HISS+SOC run on TaP (I41md), +0.8% uniaxial strain along [110] finished: volume = 15.5 Å³ per atom
r2SCAN run on zinc metasilicate ilmenite finished: volume = 9.0 Å³ per atom [expt.: ZnSiO3 (C2/c): volume 11.05 Å³/atom (diffraction)]
CHGNet 0.3.0 (machine-learned potential) run on ZnN6 (C2), +0.8% biaxial strain in the (010) plane finished: volume = 15.5 Å³ per atom
PET-OMat-S (machine-learned potential) run on BaV3O8 (C2/m, no. 12), (001) in-plane biaxial strain of +2% finished: volume = 16.4 Å³ per atom